Within r2SCAN, marcasite-type OsAs2 is found to have an a-axis lattice constant of 5.420 angstrom, a lattice parameter b of 6.208 angstrom and a c-axis lattice parameter of 3.041 angstrom. Experimentally, OsAs2 (Pnnm) has a = 5.412, b = 6.19, c = 3.013 Å (diffraction, on the paper's own axes).
Within vdW-DF-cx, zinc-blende ZnS in F-43m (remark: without LO-TO splitting) is found to have a highest phonon wavenumber at q = 0 (without LO–TO splitting) of 276 cm-1. Experimentally, ZnS (F-43m) has a highest zone-centre phonon of 277 cm⁻¹ (Raman scattering at room temperature).
cubic TiEuO3 was studied in PBE0 (remark: in its own antiferromagnetic order), where its net spin moment equals 0.00 Bohr magnetons per atom. In the lab, TiEuO3 (perovskite, slightly tetragonal at low temperature, I4/mcm) shows a saturation moment per atom of 1.346 μB (powder, SQUID magnetometry).
Within PBEsol, BaFe2Se3 in Pnma is found to have an E_form of -0.85 eV/atom.